Computed values

2H-WSe$_2$, -1.5% [11-20] uniaxial strain / rev-vdW-DF2 / volume: 20.4 Å³/atom [experiment: unstrained WSe2 (P63/mmc): volume 20.15 Å³/atom (diffraction)]
Hf$_2$S in P6$_3$/mmc, -0.75% (0001) biaxial strain / HSE06 / volume: 19.2 Å³/atom